DFT results

Heusler Co₂VSi / r²SCAN / net magnetization: 0.8 μB/atom
FeIr₂Sn₃ intermetallic in Cmmm, orthorhombic / AM05 / net magnetization: 0.3 μB/atom
erbium orthoniobate (ErNbO₄) in I4̄m2, tetragonal, -1% biaxial strain in the (001) plane / PBEsol / net magnetization: 0.5 μB/atom
CrGe₂S₃ in Immm, orthorhombic, +1.2% uniaxial strain along [001] / LDA / net magnetization: 0.7 μB/atom
L10 NiFe in P4/mmm, started as P4/mmm / PBEsol / net magnetization: 1.6 μB/atom; vs lab value: Fe0.5Ni0.5 (alloy, Fm-3m): saturation moment per atom 1.65 μB (magnetisation)
magnesium cobalt carbide (MgCo₂₂C₆) in Fm3̄m, cubic / PBE / net magnetization: 0.9 μB/atom
SrMn2Sb2 in P-3m1 / rev-vdW-DF2 (remark: not the ground state) / net magnetization: 1.2 μB/atom
Li₄Fe₄As₃Bi in P4mm, tetragonal, -2.4% uniaxial strain along [001], other dimensions held / PBEsol / net magnetization: 0.1 μB/atom
spinel GeFe₂O₄, at 12 GPa / PBEsol / net magnetization: 1.1 μB/atom
RuFe₂Pd intermetallic in P4/mmm, tetragonal, -2.4% biaxial strain in the (001) plane / PBE (remark: doubtful) / net magnetization: 0.0 μB/atom
IrCo2Ag in P3m1 / revPBE / net magnetization: 0.9 μB/atom
niobium chromium nitride (NbCrN₂) in P4/mmm, tetragonal, -3% uniaxial strain along [100] / r²SCAN / net magnetization: 0.6 μB/atom
Sr2ZrRuO6 in I4/m, +1.5% uniaxial strain along [100], other dimensions held / LDA / net magnetization: 0.2 μB/atom
FeCoNiAl intermetallic in P4mm, tetragonal / PBEsol / net magnetization: 1.1 μB/atom
lead ruthenium oxide (PbRuO₄) in Cmmm, orthorhombic, at 8 GPa / LDA / net magnetization: 0.0 μB/atom
FeAu2Ni in P4/mmm, on the lattice of FePt2Ni / PBEsol / net magnetization: 0.9 μB/atom
L12 Fe3Pt in Pm-3m / revPBE / net magnetization: 2.1 μB/atom; vs lab value: saturation moment per atom 2.15 μB
CaIrO3 in Cmcm / RPBE / net magnetization: 0.1 μB/atom; vs lab value: saturation moment per atom 0.008 μB (polycrystal, 5 K, SQUID magnetometry)
hafnium vanadium selenide (HfVSe₄) in Cmmm, orthorhombic / PBEsol / net magnetization: 0.2 μB/atom
ReO3-type ferric fluoride in Pm3̄m, cubic, +1.6% biaxial strain in the (001) plane, other dimensions held / PBEsol / net magnetization: 1.2 μB/atom
MnFePdNi₅ intermetallic in P4/mmm, tetragonal / WC (remark: doubtful) / net magnetization: 1.2 μB/atom
CrTaS4, sheet / WC (remark: not the ground state) / net magnetization: 0.4 μB/atom
vanadium niobium oxide (VNbO₄) in Cmmm, orthorhombic, -0.5% biaxial strain in the (001) plane / PBE / net magnetization: 0.3 μB/atom
Ti₂AgCu₃Al₂ intermetallic in Pm, monoclinic, -4.5% biaxial strain in the (010) plane / PBE / net magnetization: 0.0 μB/atom